{"formula": "monoclinic CAsF5N2OS2", "sg": "P21/c, No. 14", "xc": "HSE06+D3", "calculated direct gap E_g,dir [eV]": 4.093}
{"formula": "monoclinic ScYGe2O7", "sg": "C2, No. 5", "xc": "DFT-HSE06", "calculated direct gap E_g,dir [eV]": 5.924, "harmonic average of the effective mass of holes over crystal directions [m_e]": 1.755}
{"formula": "ZnGa2SnN4", "sg": "Pm", "xc": "GW (G0W0 from PBE)", "calculated direct gap E_g,dir [eV]": 0.975}
{"formula": "rhombohedral CSi5", "sg": "R32, No. 155", "case": "+1% (0001) biaxial strain, out-of-plane dimension fixed", "xc": "DFT-HSE06", "calculated direct gap E_g,dir [eV]": 1.582, "elastic strain energy [meV atom⁻¹]": 3.158, "average in-plane stress (σ_xx + σ_yy)/2 (tensile > 0) [GPa]": 3.111}
{"formula": "monoclinic C5FeO5", "sg": "C2/c, No. 15", "xc": "HSE06+D3", "calculated direct gap E_g,dir [eV]": 4.938}
{"formula": "monoclinic Zn3Pb3SeTe5", "sg": "Cm, No. 8", "xc": "N12", "calculated direct gap E_g,dir [eV]": 0.732}
{"formula": "tetragonal AgK5O2Se", "sg": "P4/mmm, No. 123", "case": "[001] axis strained uniaxially by -2%", "xc": "DFT-HSE06", "calculated direct gap E_g,dir [eV]": 2.881, "harmonic average of the effective mass of holes over crystal directions [m_e]": 1.851, "elastic strain energy [meV atom⁻¹]": 1.917, "uniaxial stress (tension positive) [GPa]": -1.109}
{"formula": "rhombohedral Zn3CdO4", "sg": "R-3m, No. 166", "experimental value": "Zn3CdO4 (alloy, P63mc): band gap = 2.46 eV (film, near-band-edge luminescence)", "xc": "DFT-HSE06", "calculated direct gap E_g,dir [eV]": 1.949, "median ħω of optical transitions [eV]": 9.064}
{"formula": "monoclinic Ag3POSe3", "sg": "Cm, No. 8", "xc": "DFT-PBEsol", "remark": "doubtful: the gap is so narrow that the bands may be crossed or inverted", "calculated direct gap E_g,dir [eV]": 0.772}
{"formula": "SrZnO2", "sg": "R-3m", "case": "-2% biaxial strain in the (10-10) plane", "experimental value": "SrZnO2 (Pnma): band gap = 3.95 eV (nanostructure, optical absorption edge)", "xc": "DFT-r2SCAN", "calculated direct gap E_g,dir [eV]": 3.396}
{"formula": "orthorhombic CH3SiNO", "sg": "Pnma, No. 62", "case": "pressure: 6 GPa", "xc": "r2SCAN+D4", "calculated direct gap E_g,dir [eV]": 5.671}
{"formula": "wurtzite CuH", "xc": "GW (G0W0 from PBEsol)", "calculated direct gap E_g,dir [eV]": 1.754}